First-principles data

scheelite-type calcium molybdate | r2SCANh | volume per atom 12.9 A^3/atom [measured: volume = 12.98 Å³/atom (diffraction)]
cotunnite-type barium hydride | r2SCANh | volume per atom 18.5 A^3/atom [measured: volume = 18.54 Å³/atom (diffraction)]
HoPO4 [I41/amd] | SCAN (remark: without LO-TO splitting) | highest-frequency Γ mode without LO–TO splitting 1063 cm^-1 [measured: highest zone-centre phonon = 1057 cm⁻¹ (Raman)]
SrFe2As2 [I4/mmm] | DFT-PBEsol | net magnetic moment μ 0.00 μB/atom
chalcopyrite lithium gallium telluride [No. 122] | r2SCAN+D3 | volume per atom 29.3 A^3/atom
zincblende copper(I) bromide | DFT-HSE06 | unit-cell edge length a 5.731 Å [measured: a = 5.691 Å (zincblende)]
cobalt titanate [No. 148] | BLYP (remark: of the electrons alone, at long wavelengths) | n 3.60 | birefringence magnitude 1.04
rhombohedral indium monoselenide | r2SCAN+D3 | volume per atom 29.6 A^3/atom
spinel cobalt chromite [No. 227] | r2SCAN+D3 (remark: D3 may have made this false) | unit-cell edge length a 8.293 Å [measured: a = 8.332 Å (spinel, X-ray diffraction)]
skutterudite CeOs4P12 | BEEF-vdW | computed Eg (direct) 0.22 eV [measured: optical gap = 0.3 eV (filled skutterudite, optical)]
MgFe2O4 [Imma] | PBE0 (remark: in the model cell's axes, which needn't be the real crystal's) | stiffness matrix element C11 316 GPa | stiffness matrix element C12 105 GPa | stiffness matrix element C13 139 GPa | stiffness matrix element C33 275 GPa | stiffness matrix element C44 104 GPa | stiffness matrix element C66 64.8 GPa
szomolnokite (FeSO4·H2O) | revTPSS | unit-cell edge length a 6.946 Å | cell parameter along the b axis 7.839 Å | c-axis length 7.677 Å | beta 115.36 deg [measured: a = 7.086, b = 7.554, c = 7.78 Å (monoclinic kieserite type (alpha), single crystal, 293 K, C2/c setting, single-crystal XRD, on the paper's own axes)]
Ti2GeC MAX phase | DFT-r2SCAN | longitudinal sound speed cl 7.53 km/s | vT 4.51 km/s | Debye temp. 627 K [measured: Debye temperature = 625 K (211 MAX phase, calorimetric)]
orthorhombic chromium monoboride | PBE+D3 | volume per atom 8.1 A^3/atom [measured: volume = 8.50 Å³/atom (diffraction)]
mullite-type Bi2Ga4O9 | r2SCAN+D4 | volume per atom 12.9 A^3/atom [measured: volume = 11.52 Å³/atom (293 K, diffraction)]
EuMg2Sb2 [No. 164] | r2SCAN+D4 | volume per atom 29.2 A^3/atom [measured: volume = 29.49 Å³/atom (diffraction)]